Benchmark for NaGeSbO5 (C2/c)

### Volume
| source | value | notes |
|---|---|---|
| r²SCAN+rVV10 | 12.19 Å³/atom | calculated |
| HSE06 | 12.41 Å³/atom | calculated |
| the RPA on the volume (on PBEsol's orbitals) | 12.27 Å³/atom | calculated |
| r2SCAN | 12.35 Å³/atom | calculated |
| PBE | 12.91 Å³/atom | calculated |
| measured | 12.21 Å³/atom | diffraction |
| measured | 12.40 Å³/atom | diffraction |